Benchmark for LiFePO4 (Pnma)

Volume. Experiment gives 10.41 Å³/atom (diffraction), 10.41 Å³/atom (293 K, diffraction) and 10.40 Å³/atom (293 K, diffraction). Calculations give 10.62 Å³/atom with DFT-PBE, 10.18 Å³/atom with r2SCAN0, 10.35 Å³/atom with rev-vdW-DF2, 9.71 Å³/atom with DFT (LDA), 10.19 Å³/atom with DFT-PBEsol, 10.5 Å³/atom with LAK, 10.24 Å³/atom with r2SCANh, 10.28 Å³/atom with vdW-DF-cx, 10.29 Å³/atom with DFT (r2SCAN), 10.39 Å³/atom with PBE0, 10.09 Å³/atom with HSEsol, 10.28 Å³/atom with MS2, 11.11 Å³/atom with RPBE and 10.4 Å³/atom with hybrid DFT (HSE06).